Simulation summary

compound, space group, system, lab value, theory, remark, V/N [Å³ per atom]
pyrochlore Cd2Ta2O7, -, -, volume 12.71 Å³/atom (diffraction), MACE-MPA-0 (machine-learned potential), -, 13
B2 RuAl, Pm-3m, -0.75% biaxial strain in the (111) plane, unstrained RuAl (Pm-3m): volume 13.39 Å³/atom (diffraction), AM05, -, 13
CoRu, "R-3m, No. 166", -, -, GGA-PBEsol, not the ground state, 12
wurtzite GaN, P63mc, -, volume 11.52 Å³/atom (diffraction), optB88-vdW, -, 12
Ta3W3C4, "P3m1, No. 156", -, -, GGA-PBE, -, 12
ZrNi6Si6, "P6/mmm, No. 191", -, -, PET-OMat-S (machine-learned potential), -, 12
TaCrN2, Imm2, -, -, GGA-PBEsol, -, 9
LaCo4In4, "P63/mmc, No. 194", -, -, GGA-PBE, -, 19
cubic perovskite LaAlO3, -, uniaxial strain ε = +2% along [110], unstrained LaAlO3 (Pm-3m): volume 11.11 Å³/atom (diffraction), GGA-PBE, -, 11
ScYLu2O6, "R32, No. 155", under 6 GPa, -, GGA-PBEsol, -, 13
L11 PtCo, -, -, PtCo (P4/mmm): volume 13.34 Å³/atom (diffraction), GGA-PBE, -, 14
Ba2SrO3, P-3m1, at 3 GPa, -, PW91, -, 20
CuAu-I ordered Ga0.5In0.5As, -, under 1.5 GPa, -, GGA-PBEsol, -, 25
NbWO4, I-4m2, +1.6% biaxial strain in the (001) plane, -, r²SCAN, -, 12
2H-AuAlO2, P63/mmc, -0.5% biaxial strain in the (0001) plane, -, SevenNet-0 (machine-learned potential), -, 11
Ge7Si, P3m1, +0.5% biaxial strain in the (0001) plane, -, MACE-MPA-0 (machine-learned potential), -, 23
rhombohedral BaTiO3, "R3m, No. 160", uniaxial strain ε = +0.8% along [0001], unstrained BaTiO3 (R3m): volume 12.83 Å³/atom (diffraction), CHGNet 0.3.0+D3(BJ) (machine-learned potential), -, 13
La5Ge3, P63/mcm, -, -, MACE-MPA-0 (machine-learned potential), -, 30
Zr3N, "R-3c, No. 167", -0.75% (0001) biaxial strain, -, GGA-PBEsol, -, 18
Sb, Pm-3m, at 4 GPa, Sb (Pm-3m) at ambient pressure: volume 31.55 Å³/atom (diffraction), PBE+D3(BJ), -, 27
spinel Y2CdS4, -, under 1 GPa, -, r²SCAN+D3(BJ)-ATM, -, 25
ordered In0.125Ga0.875Se, "P3m1, No. 156", -, -, MACE-MPA-0+D3(BJ) (machine-learned potential), -, 25
WP, "P-6m2, No. 187", -, WP (Pnma): volume 14.39 Å³/atom (diffraction), GGA-PBE, -, 15
Ti4CN3, Cmmm, +2% biaxial strain in the (001) plane, -, LDA, -, 9